With Stillinger-Weber (force field), we obtain for Zn3HgS2Se2 in R3m, #160 a bulk modulus of 73 GPa. With rVV10, we obtain for C34H22S4 in C2/m, #12 (at p = 1 GPa) a volume of 10.2 Å³/atom. As measured, C34H22S4 (C2/m) at ambient pressure has a volume of 11.16 Å³/atom (150 K, diffraction). With PBEsol+DMFT, we obtain for intermetallic Zr2Co2Li in Immm, #71 a largest lasting moment of a d shell in the paramagnet of 0.125 μB, a largest instantaneous moment of a d shell of 1.430 μB and a mass enhancement of the quasiparticles of 1.189. Calculations on NiGe4 in P3121 (+2% biaxial strain in the (0001) plane, other dimensions held) with SevenNet-0 (machine-learned potential) yield an energy relative to the unstrained cell of 6.379 meV/atom and a mean in-plane stress, positive in tension of 2.798 GPa.